Simulation summary

MS1 run on CaSF6 [C2/m] (remark: doubtful) finished: reciprocal of the direction-averaged inverse hole effective mass = 2.067 m₀
r²SCAN+rVV10 run on CO2 phase III, under 6 GPa pressure finished: V/N = 10.7 Å3/atom [measured: CO2 (Pa-3) at ambient pressure: volume 14.82 Å³/atom (150 K, diffraction)]
optB88-vdW run on Ti6In2O [P-3m1, No. 164], starting from the C2/m structure finished: DOS near E_F (about ±0.2 eV) = 1.110 states/eV per atom, energy per atom referenced to the P-3m1 structure = 0.00 meV atom⁻¹
vdW-DF2 run on LaHAt2 [R3m, No. 160] (remark: doubtful) finished: electron band mass = 3.76 m₀
PET-OMat-S (machine-learned potential) run on La2PAs [Fd-3m, No. 227] finished: V/N = 28.7 Å3/atom
r²SCAN50 run on 84R-SiC [R3m, No. 160] finished: V/N = 10.1 Å3/atom [measured: volume 10.35 Å³/atom (diffraction)]
GGA-PBEsol run on Sn5Pb3Si2 [Imm2, No. 44], (010)-plane biaxial strain: -3% (remark: doubtful) finished: energy difference ΔE with respect to the unstrained lattice = 12.51 meV atom⁻¹
r²SCAN run on Y2InC [P63/mmc] finished: crystal density = 5.503 g/cm³, avg. NN distance r_NN = 2.720 angstrom, a = 3.612 angstrom, c-axis length = 16.27 angstrom, average distance from the In site to its 12 nearest neighbors = 3.518 angstrom
TM run on Sn2H2Cl4 [P21/c], at 2 GPa finished: electron band mass = 1.23 m₀
r²SCAN run on PdPt3Ge8 [Pm-3m, No. 221], fixed PdPt3Sn8 cell finished: avg. NN distance r_NN = 2.800 angstrom, average distance from the Ge site to its 4 nearest neighbors = 2.812 angstrom
MACE-MPA-0 (machine-learned potential) run on Sr6In2O [Fm-3m] finished: bulk modulus B_0 = 25 GPa
GGA-PBEsol run on PrCuO3 [R-3c, No. 167] finished: net spin moment = 0.30 μ_B/atom
RPA@r²SCAN run on Sc2AuGa3 [P3m1, No. 156] (remark: doubtful: it includes the strain energy of another functional's geometry) finished: ΔE_f = -0.67 eV atom⁻¹
GGA-PBEsol run on Au2GaPb2 [Cmc21, No. 36] finished: DOS near E_F (about ±0.2 eV) = 0.307 states/eV per atom
r²SCAN run on K3MoSe4 [I-43m, No. 217] finished: V/N = 31.8 Å3/atom
GGA-PBEsol run on V3Rh3Co2 [Immm] finished: net spin moment = 0.09 μ_B/atom
GGA-PBEsol run on Mg2Sb2O7 [P-1, No. 2] (remark: doubtful) finished: reciprocal of the direction-averaged inverse hole effective mass = 5.652 m₀
r²SCAN run on SrCa2MoN4 [Pmn21, No. 31], under 8 GPa pressure finished: reciprocal of the direction-averaged inverse hole effective mass = 1.767 m₀
r²SCAN run on AgInGeSe4 [I-4, No. 82] finished: reciprocal of the direction-averaged inverse hole effective mass = 0.447 m₀
GGA-PBEsol run on Nb3Co2Cu2 [I4/mmm, No. 139], under 3 GPa pressure finished: spin polarization around the Fermi energy = -13.10 %
MACE-MPA-0 (machine-learned potential) run on LiBa4Bi3O12 [Im-3m, No. 229], uniaxially strained by -1% along [111] finished: V/N = 16.0 Å3/atom
GGA-PBEsol run on CrRh2Te4 [C2/m, No. 12] finished: ΔE_f = -0.30 eV atom⁻¹
SevenNet-l3i5 (machine-learned potential) run on Ca3TiN3 [Cmcm] finished: V/N = 16.6 Å3/atom
GGA-PBEsol run on Ca4NiSe6 [R-3c] finished: calculated energy band gap = 0.00 eV